- In4As3Bi (space group P-43m, No. 215): r²SCAN (remark: without LO-TO splitting) maximum zone-center phonon frequency (no LO-TO splitting) 198 cm⁻¹
- Mo5V3 (space group P4/mmm, No. 123): GGA-PBEsol (remark: without LO-TO splitting) maximum zone-center phonon frequency (no LO-TO splitting) 310 cm⁻¹
- ordered Cs0.5Rb0.5VN2 (space group F-43m, No. 216), -1% uniaxial deformation along [110]: r²SCAN (remark: without LO-TO splitting) maximum zone-center phonon frequency (no LO-TO splitting) 1067 cm⁻¹
- SnRhSr (space group P4/nmm, No. 129), +2% uniaxial deformation along [110]: MACE-MPA-0 (machine-learned potential) (remark: without LO-TO splitting) maximum zone-center phonon frequency (no LO-TO splitting) 162 cm⁻¹
- chalcopyrite silver aluminium sulfide: PET-OMat-S (machine-learned potential) (remark: without LO-TO splitting) maximum zone-center phonon frequency (no LO-TO splitting) 420 cm⁻¹
- delta-AuSn (space group P63/mmc): BLYP (remark: without LO-TO splitting) maximum zone-center phonon frequency (no LO-TO splitting) 118 cm⁻¹
- Cr5Ti (space group C2/m, No. 12), cell parameters taken from TiV5: GGA-PBEsol (remark: without LO-TO splitting) maximum zone-center phonon frequency (no LO-TO splitting) 283 cm⁻¹
- Ga4Sr3 (space group Immm, No. 71): PET-OMAD-S (machine-learned potential) (remark: without LO-TO splitting) maximum zone-center phonon frequency (no LO-TO splitting) 197 cm⁻¹
- VCoGe (space group P63/mmc), -1.6% biaxial strain in the (0001) plane: r²SCAN (remark: without LO-TO splitting) maximum zone-center phonon frequency (no LO-TO splitting) 323 cm⁻¹
- rutile germania, +1.5% shear deformation between [001] and [110]: r2SCAN+D3(BJ) (remark: without LO-TO splitting) maximum zone-center phonon frequency (no LO-TO splitting) 864 cm⁻¹ [expt.: unstrained GeO2 (rutile, P42/mnm): highest zone-centre phonon = 870 cm⁻¹ (B2g Raman)]
- Ru2Si (space group Fm-3m, No. 225), under an applied pressure of 12 GPa: HSE (remark: without LO-TO splitting) maximum zone-center phonon frequency (no LO-TO splitting) 435 cm⁻¹
- ilmenite-type LiNbO3 (space group R-3), +3% shear strain between [1-100] and [11-20]: HSE (remark: without LO-TO splitting) maximum zone-center phonon frequency (no LO-TO splitting) 811 cm⁻¹ [expt.: unstrained LiNbO3 (R-3): highest zone-centre phonon = 738 cm⁻¹ (powder, Raman scattering)]
- ordered Cd0.75Zn0.25S0.75Se0.25 (space group P3m1, No. 156): GGA-PBEsol (remark: without LO-TO splitting) maximum zone-center phonon frequency (no LO-TO splitting) 320 cm⁻¹
- ordered In0.4Ga0.6Sb (space group I-4m2, No. 119): r²SCAN (remark: without LO-TO splitting) maximum zone-center phonon frequency (no LO-TO splitting) 216 cm⁻¹
- CaMgGe (space group P4/nmm): optPBE-vdW (remark: without LO-TO splitting) maximum zone-center phonon frequency (no LO-TO splitting) 284 cm⁻¹
- RuFe2Nb9 (space group C2/m, No. 12): r²SCAN (remark: without LO-TO splitting) maximum zone-center phonon frequency (no LO-TO splitting) 269 cm⁻¹
- CuPt6Mg (space group Fm-3m, No. 225): HSE (remark: without LO-TO splitting) maximum zone-center phonon frequency (no LO-TO splitting) 287 cm⁻¹
- CuNi2PdSc4 (space group R-3m, No. 166), +0.5% equibiaxial strain in (10-10): GGA-PBEsol (remark: without LO-TO splitting) maximum zone-center phonon frequency (no LO-TO splitting) 257 cm⁻¹
- Mn2CaP2 (space group P21/m, No. 11): GGA-PBEsol (remark: doubtful; without LO-TO splitting) maximum zone-center phonon frequency (no LO-TO splitting) 413 cm⁻¹
- BTaO4 (space group F-43m, No. 216): DFT-LDA (remark: without LO-TO splitting) maximum zone-center phonon frequency (no LO-TO splitting) 1167 cm⁻¹
- SnGeO4 (space group I41md): r²SCAN (remark: without LO-TO splitting) maximum zone-center phonon frequency (no LO-TO splitting) 831 cm⁻¹
- PbCdTl2Br6 (space group R3, No. 146), cell parameters taken from Tl2SrPbBr6: GGA-PBEsol (remark: without LO-TO splitting) maximum zone-center phonon frequency (no LO-TO splitting) 141 cm⁻¹
- Al3Rh4Ti (space group I4/mmm, No. 139): MACE-MPA-0 (machine-learned potential) (remark: without LO-TO splitting) maximum zone-center phonon frequency (no LO-TO splitting) 347 cm⁻¹
- B2 MnPd (space group Pm-3m): GGA-PBEsol (remark: not the ground state; without LO-TO splitting) maximum zone-center phonon frequency (no LO-TO splitting) 210 cm⁻¹
- InHfSe (space group P4/nmm, No. 129): HSE (remark: without LO-TO splitting) maximum zone-center phonon frequency (no LO-TO splitting) 226 cm⁻¹
- In2Ga3AsBi4 (space group R3m, No. 160): r²SCAN (remark: without LO-TO splitting) maximum zone-center phonon frequency (no LO-TO splitting) 227 cm⁻¹
- C40 tantalum disilicide (space group P6222, No. 180), under an applied pressure of 10 GPa: SevenNet-0 (machine-learned potential) (remark: without LO-TO splitting) maximum zone-center phonon frequency (no LO-TO splitting) 397 cm⁻¹
- Cd2Hg5Te7 (space group R3m): r²SCAN (remark: without LO-TO splitting) maximum zone-center phonon frequency (no LO-TO splitting) 149 cm⁻¹
- aluminum phosphide (AlP) (space group P42/mnm, No. 136): GGA-PBEsol (remark: without LO-TO splitting) maximum zone-center phonon frequency (no LO-TO splitting) 460 cm⁻¹
- ordered MgSe0.5Te0.5 (space group R3m, No. 160), (0001) in-plane biaxial strain of -3.6%, no out-of-plane cell relaxation: r²SCAN (remark: without LO-TO splitting) maximum zone-center phonon frequency (no LO-TO splitting) 333 cm⁻¹
- orthorhombic BVO: r²SCAN (remark: without LO-TO splitting) maximum zone-center phonon frequency (no LO-TO splitting) 897 cm⁻¹ [expt.: BiVO4 (C2/c): highest zone-centre phonon = 831 cm⁻¹ (295 K, Raman scattering)]
- AlCuCoTi (space group Pmm2, No. 25): PET-OMat-S (machine-learned potential) (remark: without LO-TO splitting) maximum zone-center phonon frequency (no LO-TO splitting) 340 cm⁻¹